Computed values

Crystal & Space group & Case & expt. & Method & WF [eV] \\
\hline
NiAl & R-3m & (11-20) surface, 6.8 Å film & NiAl (CsCl structure (B2), Pm-3m): work function 4.81 eV ((110) face, photoemission low-energy cutoff) & DFT-LDA & 4.4 \\